r2SCAN+U run on Na3Co2SbO6 (space group C2/m) (remark: the magnetic order is undecided) finished: maximum local magnetic moment = 2.62 Bohr magnetons, μ_0M_s = 0.53 T, energetic preference for ferromagnetism over the lowest-lying alternative ordering = 0.0 meV per magnetic atom [experiment: ordered moment = 1.79 μB (for Co, 1.5 K, neutron powder diffraction)]
r²SCAN run on manganese osmium germanide (Mn6OsGe) (space group Fm-3m, cubic) finished: V/N = 14 Å^3/atom
r2SCAN+rVV10 run on La2TiSeS4 (space group Pmc21, orthorhombic) finished: V/N = 22 Å^3/atom
G₀W₀@r2SCAN run on Ba(NH2)2 (barium diamide) (space group I4mm, tetragonal) finished: theoretical minimum direct gap minus fundamental gap from G0W0, excluding exciton binding = 0.70 eV
r²SCAN run on Pd2AgCd3 (space group P4/mmm) finished: V/N = 18 Å^3/atom
r2SCAN+rVV10 run on LiMgBi intermetallic (space group P63mc, hexagonal) finished: enthalpy of formation = -0.5 eV/atom
HSE run on lithium copper niobium bromide (LiCuNbBr7) (space group C2/m, monoclinic) finished: theoretical bandgap energy = 1.1 eV
r2SCAN+U run on LaCrO4 (lanthanum chromate(V)) (space group I41/amd, tetragonal) finished: net magnetic moment μ = 0.0 μB/atom
r2SCAN+rVV10 run on zirconium titanium iodide (Zr2TiI6) (space group R-3m, rhombohedral) finished: net magnetic moment μ = 0.0 μB/atom
GGA-PBE run on Pt2MnAl (space group I4/mmm) finished: maximum local magnetic moment = 3.72 Bohr magnetons, μ_0M_s = 0.00 T, spin polarization ratio at the Fermi energy (absolute value) = 0.0 %, energetic preference for ferromagnetism over the lowest-lying alternative ordering = -15 meV per magnetic atom
r²SCAN run on O1-cobalt(IV) oxide, treated as non-magnetic finished: density ρ = 5.33 g/cm³, cohesive energy (E_coh) = 4.43 eV/atom, density of states at the Fermi level = 0.978 per eV per atom
r2SCAN+rVV10 run on cesium silver iodide (Cs3AgI4) (space group I-43m, cubic) finished: V/N = 45 Å^3/atom
PBEsol+DMFT at 600 K with a fixed double counting run on Ba2CoRuO6 (space group P-3m1), double counting: fixed, kelvin: 600 finished: magnetic-ion contribution to the states at the poorer edge of the DMFT gap (0 if there is no gap or a wide band sets it) = 14 %
r²SCAN run on ruthenium platinum antimonide (Ru4Pt4Sb) (space group Pmma, orthorhombic) finished: theoretical bandgap energy = 0.0 eV
r²SCAN run on NiRh3AlSi3 (space group P21) finished: density ρ = 7.82 g/cm³, ΔE vs. competing phases = 27 meV/atom, cohesive energy (E_coh) = 5.63 eV/atom, density of states at the Fermi level = 0.08 per eV per atom
r²SCAN run on Ni3Pt3GeSi2 (space group P-62m) finished: bulk modulus = 216 GPa